Computed values

crystal & symmetry & system & method & remark & result & observed \\
\hline
MgScZr2 & Pmm2 & (110) surface, 5.1 Å film & HSE & - & computed band-gap energy 0.00 eV & - \\
SrAu2SnSe3S & P1 & - & BLYP & doubtful: it includes the strain energy of another functional's geometry & mixing energy relative to SrAu$_{2}$SnSe$_{4}$ and SrAu$_{2}$SnS$_{4}$ in the I222 structure -4.480 meV per atom & - \\
orthorhombic Cd$_{5}$Hg$_{2}$S$_{6}$Se & Imm2 & neutral antisite cadmium on the mercury sublattice (next to 4 S), 28-atom cell & r²SCAN & - & average displacement of first-nearest-neighbor atoms away from the defect site -0.020 Å; maximum host-atom displacement 0.025 Å & - \\
cubic Ag$_{3}$AsO$_{4}$ (silver arsenate) & P-43n & zinc replacing silver, 1 in 12 & LDA & - & DOS within ~0.4 eV of E$_{F}$ 0.054 states/eV per atom & - \\
RbSn2Cl5 & Fmmm & Sb substituting for Sn, 1 in 8 & GGA-PBEsol & - & substitution energy 1.89 eV & - \\
CsTl2NbTe4 & I-42m & (001) surface, 9.0 Å film & HSE & - & surface formation energy 0.08 J m⁻² & - \\
monoclinic ordered Mg$_{0.5}$Cd$_{0.5}$S (010) surface & Cm & 6.1 Å film & r²SCAN & - & surface formation energy 0.60 J m⁻² & - \\
Au3Cu2Ge & P4/mmm & Sb substituting for Ge, 1 in 4 & r2SCAN+SOC & doubtful & substitution energy 0.06 eV & - \\
trigonal Ta$_{2}$Mo (11-20) surface & P-3m1 & 9.1 Å film & LDA & - & vacuum work function 4.46 eV & - \\
hexagonal TiTe (titanium monotelluride) & P-6m2 & - & PET-OMat-S (machine-learned potential) & - & V/N 21.4 A^3/atom & TiTe (P63/mmc): volume 20.34 Å³/atom (diffraction) \\
CaSn$_{4}$Se$_{6}$ & - & slab model of the (100) surface, about 9 Å thick (on the ordered crystal's own axes), with Te for the outermost Se & BEEF-vdW & - & vacuum work function 5.06 eV & - \\
monoclinic RhPt$_{2}$Pd$_{8}$ & C2/m & - & GGA-PBEsol & - & lowest optical-branch frequency at the BZ center (negative for an imaginary mode) 93.79 1/cm & - \\
Pb3Sn3S2Se4 & P-3m1 & (10-10) surface, 3.6 Å film & r²SCAN & - & electron affinity χ 3.78 eV & - \\
tetragonal AuAl$_{8}$ (100) surface & I4/mmm & 8.5 Å film & MACE-MPA-0 (machine-learned potential) & - & surface formation energy 0.83 J m⁻² & - \\
tetragonal CaZn$_{4}$Al$_{2}$ & I4/mmm & neutral zinc-site vacancy, 28-atom cell & MS-PBEl & - & DOS within ~0.4 eV of E$_{F}$ 0.341 states/eV per atom & - \\
tetragonal Zr$_{2}$Co$_{2}$Cu (100) surface & P4/mbm & 13.2 Å film & vdW-DF2 & - & DOS within ~0.2 eV of E$_{F}$ 1.048 states/eV per atom & - \\
CeHg3 & P63/mmc & - & r²SCAN & doubtful & V/N 25.3 A^3/atom & - \\
Ga7P3As4 & R3m & - & r²SCAN & - & lattice parameter along the a axis 3.941 Å; length of lattice vector c 67.59 Å & - \\
orthorhombic InCdBr$_{3}$ & Pnma & tellurium replacing bromine (2-fold site), 1 in 24 & LDA & doubtful: it includes the strain energy of another functional's geometry & substitution energy 2.23 eV & - \\
hexagonal CaAu$_{6}$Zn$_{6}$ & P6/mmm & neutral antisite zinc on the gold sublattice (14-fold site), 39-atom cell & r²SCAN & - & DOS within ~0.4 eV of E$_{F}$ 0.312 states/eV per atom & - \\
tetragonal Co$_{2}$PtNi$_{2}$Al$_{5}$ & P4/mmm & - & GGA-PBEsol & - & lattice parameter along the a axis 2.814 Å; length of lattice vector c 15.22 Å; calculated density 7.786 g/cm^3; mean nearest-neighbor separation 2.482 Å; minimum nearest-neighbour distance 2.453 Å & - \\
tetragonal TiNbWAl$_{5}$ & P4/mmm & tantalum replacing tungsten, 1 in 4 & HSE & - & substitution energy -1.21 eV & - \\
monoclinic Pt$_{3}$TeSe$_{4}$S & Cm & - & HSE06+D3(BJ) & - & DOS within ~0.4 eV of E$_{F}$ 0.138 states/eV per atom & - \\
TlAlI4 & P21/c & neutral I vacancy (site 4 of 4), 24-atom cell & HSE & - & average displacement of first-nearest-neighbor atoms away from the defect site -0.222 Å; maximum host-atom displacement 0.895 Å & - \\